DFT results

[RPBE] MnPd (space group P-6m2) (remark: not the ground state; doubtful): mean Fermi velocity = 5.733 10⁵ m/s
[PET-OMAD-S (machine-learned potential)] wurtzite ZnO (space group P63mc), +2% uniaxial strain along [0001]: volume = 11.9 Å³/atom [experimental value: unstrained ZnO (P63mc): volume 11.80 Å³/atom (diffraction)]
[GFN1-xTB (tight binding)] WMoSe4 (space group P-6m2, #187): volume = 19.4 Å³/atom
[MACE-MPA-0 (machine-learned potential)] AgAu4In (space group P-6m2, #187): elastic constant C11 = 106.2 GPa, elastic constant C12 = 117.7 GPa, elastic constant C13 = 66.34 GPa, elastic constant C33 = 186.4 GPa, elastic constant C44 = -0.86 GPa
[DFT-PBE] tetragonal CsO2: volume = 24.4 Å³/atom [experimental value: volume 24.55 Å³/atom (diffraction)]
[GLLB-SC] BAs (space group F-43m), on the lattice of BP: calculated band gap = 1.47 eV [experimental value: unstrained BAs (zincblende, F-43m): band gap 1.82 eV]
[DFT-PBEsol] InAl2N3 (space group Cc), -1.5% biaxial strain in the (010) plane: electron effective mass = 0.24 m_e
[WC] Mg5ZnS6 (space group C2/m, #12), -2% [100] uniaxial strain: electron effective mass = 0.36 m_e
[PBE+D3(BJ)] Janus SnSSe, +2.4% (0001) biaxial strain: energy relative to the unstrained cell = 10.24 meV/atom, mean in-plane stress, positive in tension = 2.731 GPa
[PBE0@PBE] ZnGeBr6, 2D form: calculated smallest direct gap = 3.285 eV
[DFT (LDA)] Pt3Ir5Si8 (space group Cm, #8), same cell size and shape as Pt3Ni5Si8: density of states within about 0.4 eV of the Fermi level = 0.202 states/eV per atom
[DFT-PBE] ZnLiAl (space group P4mm, #99): density of states within about 0.2 eV of the Fermi level = 0.366 states/eV per atom, mean Fermi velocity = 9.033 10⁵ m/s
[DFT-PBE] ScZr3Si4 (space group Imm2, #44): lattice constant a = 3.801 Å, lattice constant b = 7.501 Å, lattice constant c = 9.959 Å, density = 5.040 g/cm³, mean distance to the nearest neighbour = 2.600 Å, shortest distance from Sc to its first shell of neighbours = 2.743 Å
[RPBE] Co2GaAl (space group P4/mmm, #123): volume = 12.1 Å³/atom
[DFT-PBE] Bi2TiFeO6 (space group Amm2): volume = 15.6 Å³/atom
[DFT-PBEsol] InSe, 2D form: electron effective mass = 0.17 m_e
[DFT-PBEsol] Mo2SeTe3, 2D form, uniaxial Δa/a_0 = -0.5%, with a the shortest lattice vector (remark: doubtful): electron affinity = 3.97 eV
[DFT-PBEsol] Ca2Mg2OF6 (space group Pmmn, #59), +2% (001) biaxial strain: volume = 12.7 Å³/atom
[rev-vdW-DF2] hexagonal MgB2: density of states within about 0.2 eV of the Fermi level = 0.229 states/eV per atom, mean Fermi velocity = 8.633 10⁵ m/s
[optB88-vdW] W2Mo2S5Se3, 2D form, uniaxially strained in-plane by +1.2%, normal to a shortest lattice vector: hole mass (harmonic mean over directions) = 2.639 m_e, energy relative to the unstrained cell = 1.665 meV/atom, uniaxial stress, positive in tension = 1.443 N/m
[DFT-PBE] Si-XII, +1% [0001] uniaxial strain: lattice constant a = 9.443 Å, lattice constant c = 5.720 Å, density = 2.534 g/cm³, mean distance to the nearest neighbour = 2.369 Å, shortest distance from Si to its first shell of neighbours = 2.364 Å, longest distance from Si to its first shell of neighbours = 2.427 Å [experimental value: unstrained Si (phase not stated): density 2.33 g/cm³ (p+ diffused layer)]
[rigid-ion Morse (force field)] monoclinic ZrO2 (space group P21/c), +1% uniaxial strain along [010]: energy relative to the unstrained cell = 1.139 meV/atom, uniaxial stress, positive in tension = 3.181 GPa
[PBE0] Mo2SSe2Te (space group P3m1), at 6 GPa: calculated band gap = 1.24 eV
[DFT-r2SCAN] Zr2TaNbSi4 (space group P2/m, #10), -1% (100) biaxial strain: volume = 18.1 Å³/atom